Calculated properties

## AgSr2LaSe4 (space group P2/m)
HISS results
V/N: 29 Å3/atom

## ordered Ba1.5Sr0.5CuO2Se (space group I4mm)
HSE06 hybrid DFT results
V/N: 20 Å3/atom

## ZnGe2 (space group Fm-3m)
optB88-vdW results
V/N: 20 Å3/atom

## LaY2TiO (space group P4/mmm)
r2SCAN meta-GGA results
V/N: 23 Å3/atom

## ordered Cd0.25Hg0.5Zn0.25S (space group I-42m)
mBEEF results
V/N: 24 Å3/atom

## La2CrNiO6 (space group R-3)
PET-OMat-S (machine-learned potential) results
V/N: 12 Å3/atom

## BaMg2Sb2 (space group P-3m1)
DFT (PBEsol) results
V/N: 32 Å3/atom
experimental value: volume = 31.92 Å³/atom (diffraction)

## ordered Sr0.5Ca0.5La2CSn (space group I4/mmm)
HISS results
V/N: 28 Å3/atom

## AuGaSe2 (space group P42/m)
r2SCAN meta-GGA results
V/N: 31 Å3/atom

## Li5H4F (space group C2/m)
HSE06 hybrid DFT results
V/N: 8 Å3/atom

## rhombohedral BiAlO3 (space group R3c), +0.8% biaxial strain in the (11-20) plane
TM results
V/N: 11 Å3/atom

## Hf2V3Pt (space group R-3m)
r2SCAN+D3(BJ) results
V/N: 16 Å3/atom

## Sr4SbPBr2 (space group I-4m2), at 1 GPa
r2SCAN+SOC results
V/N: 33 Å3/atom

## MgWRh2 (space group P4/mmm)
WC results
V/N: 15 Å3/atom

## ordered GaP0.4As0.4Sb0.2 (space group R3m)
GAM results
V/N: 24 Å3/atom

## ordered Ga0.25Sc0.25In0.5N (space group Cm)
PET-OMAD-S (machine-learned potential) results
V/N: 11 Å3/atom